First-principles data

compound & space group & system & functional & atomic volume [Å^3/atom] & measured \\
\hline
O$_{2}$Si & Ama2, No. 40 & -2% biaxial strain parallel to (100) & non-SCC DFTB (tight binding) & 13.7 & unstrained O2Si (P3221): volume 12.54 Å³/atom (diffraction) \\